DFT results

Measurements on BaMnO3 (β, hexagonal, P63/mmc) find a density of 6.07 g/cm³ (pycnometry). r2SCAN+U gives 2H-BaMnO3 in P63/mmc a density of 5.82 g/cm³ and an energy above competing phases of -25 meV/atom.

r²SCAN gives triclinic Be₂Cu₂O₅ in P1 a formation energy of -1.6 eV per atom.

r²SCAN gives cubic Rh₈Fe₅Si₃ in Pm3̄m a formation energy of -0.5 eV per atom.

r²SCAN gives orthorhombic In₂SrGeO₆ in Iba2 a formation energy of -2.2 eV per atom.

r2SCAN+rVV10 predicts that monoclinic Si₂Bi₂Se in P2₁/m has a density of 6.58 g/cm³, an energy above competing phases of 180 meV/atom, a cohesive energy of 3.46 eV/atom and a states at Fermi level of 0.13 per eV per atom.

r²SCAN gives AlOsO4 in P21/c a lead of the best altermagnetic order over the best other of -53.0 meV per magnetic atom.

Experiment gives Y3Sc2Al3O12 (Ia-3d) a band gap of 6.0 eV (garnet, 298 K). HSE predicts that Y3Sc2Al3O12 in Ia-3d has a calculated band gap of 6.1 eV.

r2SCAN+rVV10 predicts that the (11-23) surface of BiHg3Se4Br in P63mc has a surface energy of 0.4 J/m².

In experiments on ZnAu (Pm-3m), the volume is 15.48 Å³/atom (diffraction). r²SCAN gives trigonal ZnAu in P31m a volume of 16 Å³ per atom.

r2SCAN+U gives orthorhombic CrSbO₃ in Pnma a calculated band gap of 1.7 eV.

r2SCAN+rVV10 gives orthorhombic RuTiS₃ in Pna2₁ a formation energy of -1.1 eV per atom.

GGA-PBEsol gives tetragonal NiBaSi₂O₆ in I4/mmm a shear modulus of 33.5 GPa and a Young's modulus of 89 GPa.